Calculated properties

1. GeSiCSn [#8], at 10 GPa: DFT-LDA atomic volume 16.1 Å³ per atom
2. GaZnInO4 [R3m], at 7.5 GPa: DFT (PBEsol) (remark: doubtful) reciprocal of the direction-averaged inverse hole effective mass 1.076 m_0
3. Mn₃Fe₃Co₂ [#115]: DFT (PBEsol) (remark: doubtful) unit-cell parameter a 3.956 angstrom, c lattice constant 5.613 angstrom, volumetric mass density 8.512 g/cm³, average nearest-neighbor distance 2.407 angstrom
4. La₂Ag₂Hf₃O₁₀ [#139]: MACE-MPA-0+D3(BJ) (machine-learned potential) second-order elastic constant C11 269.9 GPa, second-order elastic constant C12 48.83 GPa, second-order elastic constant C13 77.04 GPa, second-order elastic constant C33 150.4 GPa, second-order elastic constant C44 -18.12 GPa
5. HCoS₂ [#63]: PET-OMat-S (machine-learned potential) Voigt–Reuss–Hill shear modulus 34.84 GPa, Young's modulus E in the Hill approximation 93.18 GPa, Poisson's ratio (Hill) 0.337, longitudinal sound speed in the polycrystalline material 6.211 km/s, transverse elastic wave velocity in the polycrystal 3.078 km/s, elastic-constant Debye temperature TD 426.7 K
6. InP [#186], at 10 GPa: PBE0@PBE computed E_gap 2.84 eV [lab value: InP (P63mc): band gap 1.42 eV (nanostructure, 300 K, photoluminescence)]
7. ordered CdS₀.₅Se₀.₅ [#31]: PBE+D3(BJ) E − E(Pmc21 ordering) 1.296 meV atom⁻¹
8. In₂GaAs₃ [#119], -0.8% biaxial strain in the (001) plane: PET-OMat-S (machine-learned potential) ΔE vs. the undeformed cell 0.853 meV atom⁻¹, average in-plane stress (tensile positive) -0.621 GPa
9. BiSbSeTe₂, 2D sheet, +1% biaxial strain in its plane: SCAN conduction band minimum below the vacuum level 4.70 eV
10. Zn₂SiGeP₄ [#7], +1.2% biaxial strain in the (010) plane: HSE06@PBE computed lowest direct band-gap energy E_dir 1.964 eV
11. ordered PbS₀.₅Se₀.₅ [#115]: DFT (PBE) lowest Γ-point phonon frequency excluding acoustic modes (imaginary reported as negative) 21.85 cm^-1
12. MgCd4Zn3O8 [Pm]: revTPSS (remark: doubtful: the gap is so narrow that the bands may be inverted) reciprocal of the direction-averaged inverse hole effective mass 0.205 m_0
13. CuCo₂AlO₄ [#12], +1.5% biaxial strain in the (001) plane: DFT (PBEsol) atomic volume 10.0 Å³ per atom
14. δ-Al₃Ni₂, +0.8% uniaxial strain along [0001]: PW91 density of states N(E) averaged over approximately EF ± 0.2 eV 0.266 states/eV per atom
15. Sb2SSeI2, sheet: PBE+D3(BJ) unit-cell parameter a 4.098 angstrom, unit-cell parameter b 8.772 angstrom, average nearest-neighbor distance 2.751 angstrom, z_max − z_min of the atomic positions 11.27 angstrom, shortest Se nearest-neighbour distance 2.637 angstrom, longest Se bond length in the first coordination shell 2.813 angstrom
16. ordered W₀.₅Mo₀.₅S₂, 2D sheet: DFT (PBEsol) VBM depth below vacuum 5.88 eV